DFT results

Task: estimate the vdW-DF2 result for rutile SnO2 (P42/mnm).
Answer: G_iso 76.8 GPa, Young's modulus of a randomly oriented polycrystal 197 GPa, ν (polycrystalline) 0.282, stiffness matrix element C11 186 GPa, stiffness matrix element C12 126 GPa and stiffness matrix element C13 107 GPa
Experiment gives it a shear modulus of 101.7 GPa, a Young's modulus of 233 GPa, a Poisson's ratio of 0.29 (single crystal, Voigt-Reuss-Hill average of ultrasonic elastic constants), a C11 of 261.7 GPa (cassiterite (rutile structure), 298 K), a C12 of 177.2 GPa (single crystal) and a C13 of 156 GPa (single crystal, ultrasonic pulse superposition).

Task: estimate the rVV10 result for Eu2ZnGe2OS6 (P-421m) (remark: in its own antiferromagnetic order).
Answer: magnetization M 0.00 μB per atom

Q: What does rVV10 give for hexagonal dinickel phosphide?
A: The mean atomic volume is 11.4 Å³/atom.
As measured, Ni2P (P-62m) has a volume of 11.17 Å³/atom (diffraction).

Task: estimate the optB86b-vdW result for hexagonal phosphorus pentoxide (R3c, No. 161).
Answer: mean atomic volume 14.1 Å³/atom
Experiment gives it a volume of 14.48 Å³/atom (diffraction).

Q: What does PBE give for CoSb3 (Im-3)?
A: The mean atomic volume is 23.7 Å³/atom.
Experimentally, it has a volume of 23.69 Å³/atom (diffraction).

Task: estimate the revPBE result for FeSi-type manganese monosilicide.
Answer: E_f -0.43 eV atom⁻¹
Measurements on it find a formation enthalpy of -58.62 kJ/mol.

Q: What does rev-vdW-DF2 give for Ba4Ge3S9Cl2 (P63)?
A: The E_f is -1.48 eV atom⁻¹.

Q: What does optB88-vdW give for spinel ZnGa2O4 (Fd-3m)?
A: The stiffness matrix element C33 is 241 GPa, the stiffness matrix element C44 is 109 GPa and the stiffness matrix element C66 is 109 GPa.

Q: What does r2SCAN give for cubic perovskite calcium zirconate?
A: The calculated band gap is 3.90 eV.

Q: What does B3LYP give for MgS (F-43m)?
A: The mean atomic volume is 23.2 Å³/atom.
Experiment gives MgS (Fm-3m) a volume of 17.61 Å³/atom (diffraction).

Q: What does PBE0 give for B3 beryllium sulfide (on the r2SCAN structure)?
A: The calculated smallest direct gap is 7.52 eV.

Q: What does r2SCAN+rVV10, harmonic give for ZrS3 (zirconium trisulfide) (P2_1/m, No. 11)?
A: The highest zone-center phonon frequency with LO-TO splitting is 538 cm⁻¹.

Q: What does LC-ωPBE give for 1T-zirconium diselenide (on the r2SCAN+rVV10 structure)?
A: The calculated band gap is 5.26 eV.
As measured, it has a band gap of 1.18 eV.

Q: What does B3LYP give for PdTe2 (P-3m1)?
A: The calculated band gap is 0.00 eV.
In experiments on PdTe2 (P-3m1), the band gap is 0 eV (C6, a metal, no gap).

Task: estimate the optB88-vdW result for Pt2B (P63/mmc).
Answer: mean atomic volume 13.1 Å³/atom

Task: estimate the LAK result for Bi2MnTe4 (manganese bismuth telluride) (R-3m, No. 166).
Answer: compression modulus 26 GPa

Task: estimate the HSE06 result for FePS3 (C2/m).
Answer: mean atomic volume 22.4 Å³/atom
Experimentally, it has a volume of 19.73 Å³/atom (diffraction).

Q: What does revTPSS give for R-phase bismuth ferrite?
A: The spin magnetic moment of Fe is 3.57 μ_B.
In experiments on it, the ordered moment is 4.11 μB (rhombohedrally distorted perovskite, single crystal, for Fe).

Q: What does MS2 give for CsIO3 (cesium iodate) (R3m, No. 160)?
A: The E_f is -1.03 eV atom⁻¹.
As measured, CsIO3 (phase not stated) has a formation enthalpy of -525.9 kJ/mol (298 K).

Task: estimate the vdW-DF-cx result for K2SO4 (Pnma).
Answer: unit cell dimension a 7.488 angstrom, b-axis lattice constant 5.755 angstrom and unit-cell parameter c 10.078 angstrom
Measurements on it find a = 7.478, b = 5.77, c = 10.071 Å (296 K, diffraction, on the paper's own axes).

Task: estimate the rVV10 result for theta-Fe4Al13.
Answer: mean atomic volume 14.4 Å³/atom

Task: estimate the r2SCAN0 result for tetragonal BaTiO3 (P4mm).
Answer: E_f -3.46 eV atom⁻¹
Experiment gives BaTiO3 (P4mm) a formation enthalpy of -1659.8 kJ/mol (298 K).

Q: What does r2SCAN+rVV10 give for wolframite-type magnesium molybdate?
A: The mean atomic volume is 10.8 Å³/atom.
Measurements on MgMoO4 (C2/m) find a volume of 13.23 Å³/atom (293 K, diffraction).

Task: estimate the HSEsol result for NaI (Fm-3m).
Answer: highest zone-center phonon frequency with LO-TO splitting 174 cm⁻¹ and long-wavelength LO phonon frequency ωLO 174 cm⁻¹
In the lab, NaI (Fm-3m) shows a zone-centre LO phonon of 181 cm⁻¹ (infrared reflectivity oscillator fit).

Task: estimate the PBE result for fangite (Tl3AsS4).
Answer: unit cell dimension a 9.307 angstrom, b-axis lattice constant 11.143 angstrom and unit-cell parameter c 9.349 angstrom
Experiment gives it a = 8.894, b = 10.855, c = 9.079 Å (diffraction, on the paper's own axes).

Q: What does PBE+D3 give for Ce3Ga3Ge2O10S3 (P-62c, No. 190)?
A: The mean atomic volume is 15.7 Å³/atom.

Task: estimate the HSEsol result for NdVO4 (I41/amd) (remark: 4f levels left out).
Answer: calculated band gap 4.60 eV
In the lab, it shows an optical gap of 3.72 eV (zircon, single crystal, 298 K, UV-vis absorption).

Task: estimate the rev-vdW-DF2 result for LuCo3 (R-3m).
Answer: E_f -0.23 eV atom⁻¹

Q: What does B3LYP give for PtHg2 (P4/mmm, No. 123)?
A: The Debye characteristic temperature is 163 K.
In experiments on it, the Debye temperature is 167 K (tetragonal, 199Hg Mössbauer recoil-free fraction).

Q: What does HSE06 give for antifluorite lithium oxide (on the r2SCAN structure)?
A: The calculated band gap is 6.65 eV.
As measured, Li2O (Fm-3m) has an optical gap of 6.6 eV (optical absorption).

Task: estimate the PBEsol result for BaSm2CuO5 (Pnma, No. 62) (remark: in its own antiferromagnetic order; 4f moments left out).
Answer: magnetization M 0.00 μB per atom

Task: estimate the OFR2 result for B2 NiGa (Pm-3m).
Answer: E_f -0.35 eV atom⁻¹
Experimentally, it has a formation enthalpy of -89.81 kJ/mol (powder, 298 K, direct synthesis calorimetry).